DFT results

Q: What does HSE06 hybrid DFT give for CsBe4As3 (space group P4/mmm, no. 123) (+3% uniaxial strain along [001], other dimensions held)?
A: The theoretical band gap is 1.09 eV.

Q: What does PET-OMat-S (machine-learned potential) give for Cu3NiSe2S2 (space group Cmm2, no. 35) (remark: without LO-TO splitting)?
A: The highest zone-center phonon is 304 cm⁻¹.

Task: estimate the r2SCAN meta-GGA result for Fe11Si (space group Cmmm, no. 65).
Answer: density of states within about 0.4 eV of the Fermi level 0.589 states/eV per atom, spin polarisation near the Fermi level -42.04 % and largest spin moment on one atom 2.721 μB

Task: estimate the M06-SX result for Rb2CuBr7 (space group I4/mmm, no. 139) (remark: doubtful).
Answer: hole mass (harmonic mean over directions) 0.675 m_e

Q: What does DFT (PBEsol) give for ordered PbZr0.5Ti0.5O3 (space group P4/mmm, no. 123)?
A: The hole mass (harmonic mean over directions) is 0.433 m_e.

Task: estimate the BEEF-vdW result for Au3Cu (space group I4/mmm).
Answer: volume 17.2 Å³ per atom
As measured, Au3Cu (Pm-3m) has a volume of 17.07 Å³/atom (diffraction).

Task: estimate the r2SCAN meta-GGA result for CeAg2In (space group P4_2/mmc, no. 131) (remark: doubtful: it includes the strain energy of another functional's geometry).
Answer: energy relative to the Fm-3m order 236.1 meV/atom

Task: estimate the HSE06 hybrid DFT result for V11Ir (space group Immm, no. 71).
Answer: formation energy -0.24 eV per atom

Task: estimate the PET-OMat-S (machine-learned potential) result for B20 PtAl.
Answer: shear modulus (Hill average) 73.90 GPa, Young's modulus (Hill average) 195.4 GPa, elastic constant C11 286.5 GPa, elastic constant C12 131.3 GPa, elastic constant C44 71.52 GPa and Poisson's ratio (Hill average) 0.322

Q: What does AFQMC give for CO2 (space group P42/mnm)?
A: The cohesive energy is 5.695 eV/atom.

Task: estimate the HSE06 hybrid DFT result for ScRu2 (space group Fd-3m, no. 227).
Answer: volume 15.9 Å³ per atom

Task: estimate the r²SCAN+rVV10 result for Co2Cu5Ni5 (space group C2/m, no. 12) (on the lattice of Co2Pt5Ni5).
Answer: density of states within about 0.4 eV of the Fermi level 0.943 states/eV per atom, spin polarisation near the Fermi level -63.12 % and largest spin moment on one atom 2.136 μB

Task: estimate the PET-OMat-S (machine-learned potential) result for MgZrNi2 (space group P4/mmm, no. 123) (P4/mmm order with 33% unlike pairs).
Answer: volume 15.7 Å³ per atom

Task: estimate the HISS result for Cu4PbSiS4Se2 (space group Cm, no. 8) (-3.6% biaxial strain in the (001) plane, other dimensions held) (remark: doubtful).
Answer: theoretical band gap 0.37 eV

Q: What does r2SCAN meta-GGA give for ordered MgS0.25Se0.5Te0.25 (space group R3m, no. 160)?
A: The formation energy is -1.38 eV per atom.

Q: What does MACE-MPA-0 (machine-learned potential) give for ZrPdAg (space group I4mm, no. 107)?
A: The elastic constant C44 is 64.38 GPa and the Poisson's ratio (Hill average) is 0.341.

Task: estimate the evGW0@PBEsol result for KOsAlH6 (space group P312).
Answer: theoretical band gap 4.05 eV

Task: estimate the DFT (PBEsol) result for TaW4MoN6 (space group P-6m2) (-1.5% biaxial strain in the (11-20) plane).
Answer: volume 9.9 Å³ per atom

Q: What does r2SCAN meta-GGA give for V4AuAlB2 (space group P-6m2, no. 187)?
A: The formation energy is -0.32 eV per atom.

Task: estimate the DFT (PBEsol) result for CdSc2SnO6 (space group R3) (-1% uniaxial strain along [0001]).
Answer: median energy of the optical transitions 7.470 eV, energy relative to the unstrained cell 0.708 meV/atom and uniaxial stress, positive in tension -1.622 GPa

Q: What does r2SCAN meta-GGA give for NaLiRaSnSe4 (space group I-4) (-0.8% biaxial strain in the (001) plane)?
A: The onset of strong absorption (10 per μm) is 2.962 eV, the reflectance at 589 nm is 19.08 %, the refractive index at 589 nm is 2.551, the extinction coefficient at 589 nm is 0.000, the refractive index at 193 nm is 1.978 and the extinction coefficient at 193 nm is 1.685.

Q: What does HSE06 hybrid DFT give for LiErNiSn (space group F-43m) (remark: doubtful)?
A: The theoretical band gap is 0.51 eV.

Q: What does HSE06 hybrid DFT give for SrAg3 (space group R-3m, no. 166)?
A: The formation energy is -0.17 eV per atom.

Task: estimate the r2SCAN meta-GGA result for Zr6RuGa2 (space group P-62m).
Answer: elastic constant C33 165.2 GPa, elastic constant C44 59.12 GPa, Poisson's ratio (Hill average) 0.301, longitudinal speed of sound in a polycrystal 5.079 km/s, transverse speed of sound in a polycrystal 2.709 km/s and elastic Debye temperature 330.4 K

Task: estimate the HSE06 hybrid DFT result for YAuSi (space group P6_3/mmc, no. 194).
Answer: bulk modulus 105 GPa

Q: What does DFT (PBEsol) give for PbSnZnSe3 (space group P3m1, no. 156)?
A: The density is 7.195 g/cm³, the mean distance to the nearest neighbour is 2.831 Å, the lattice constant a is 4.070 Å, the lattice constant c is 10.11 Å and the mean distance from the Pb site to its 6 nearest neighbours is 3.031 Å.

Q: What does DFT (PBEsol) give for AuAgF6 (space group P-3)?
A: The volume is 16.7 Å³ per atom.

Task: estimate the r2SCAN meta-GGA result for Al2GaP3 (space group Immm, no. 71).
Answer: density of states within about 0.2 eV of the Fermi level 0.396 states/eV per atom

Task: estimate the rev-vdW-DF2 result for ordered W0.5Mo0.5Se0.75Te1.25 (space group P3m1, no. 156) (-3% biaxial strain in the (0001) plane).
Answer: theoretical smallest direct gap 0.875 eV

Task: estimate the BEEF-vdW result for Fe2C (space group I4/mcm, no. 140) (at 12 GPa).
Answer: magnetic moment 1.19 μB per atom
In experiments on Fe2C (ε) at ambient pressure, the saturation moment per atom is 1.15 μB.

Task: estimate the r2SCAN meta-GGA result for Ca5PdAu4 (space group P4/mmm) (remark: doubtful: the k-mesh, or the interpolation on it, may be too coarse).
Answer: density of states within about 0.2 eV of the Fermi level 0.520 states/eV per atom

Q: What does HSE06 hybrid DFT give for ordered In0.25Ga0.75P0.25As0.5Sb0.25 (space group P1, no. 1)?
A: The electron effective mass is 0.06 electron masses.